Computed values

Within PBE+D3(BJ), As2 B4 N1 P1 (Pmm2, no. 25) (under 4.5 GPa) is found to have a calculated energy gap of 0.00 eV.
Within GGA-PBE, Ge1 Hf1 Mg2 O6 (R3, no. 146) is found to have a calculated energy gap of 3.81 eV.
A free-standing 2D crystal of bismuth oxyiodide (BiOI) (uniaxially strained by +2% along a shortest lattice vector) was studied in PBE0@PBE, where its calculated energy gap equals 3.05 eV.
Bi2 Hg1 O6 Ti1 (P4mm, no. 99) was studied in B3LYP, where its calculated energy gap equals 3.43 eV.
When SrHfO3 (Pm-3m) is measured, the band gap is 6.1 eV (cubic perovskite). cubic perovskite strontium hafnate was studied in GW (G0W0@LDA), where its calculated energy gap equals 5.71 eV.
Within GGA-PBE, Hg1 Pb1 Se2 (P-6m2, no. 187) (under 2 GPa) is found to have a calculated energy gap of 0.00 eV.
Within r2SCAN+D3(BJ), S5 Te3 V2 W2 (Cm, no. 8) ((100) plane strained biaxially by +2.4%, remaining dimensions unchanged) is found to have a calculated energy gap of 0.00 eV.
Experiment gives GaAlO3 (alloy, R-3c) a band gap of 6.45 eV (film, XPS energy-loss onset). Within GGA-PBE, monoclinic GaAlO3 (C2/m, no. 12) is found to have a calculated energy gap of 3.27 eV.
Within r²SCAN, Co3 Ru3 Ta1 W1 (P4mm, no. 99) (+0.75% (001) biaxial strain) is found to have a calculated energy gap of 0.00 eV.
Within HSE, Sn3SiC4 (P-43m) (P-43m order) is found to have a calculated energy gap of 2.46 eV.
In experiments on In0.25Ga0.75N (alloy, P63mc), the band gap is 2.55 eV (film, 105 nm, 295 K, optical transmission). ordered In0.25Ga0.75N (P3m1, no. 156) (lattice fixed to that of InAl3N4) was studied in HSEsol, where its calculated energy gap equals 1.98 eV.
When unstrained BN (hexagonal, P63/mmc) is measured, the band gap is 6.0 eV. Within HSE06@PBE, hexagonal boron nitride (-3% (0001) biaxial strain) is found to have a calculated energy gap of 5.06 eV.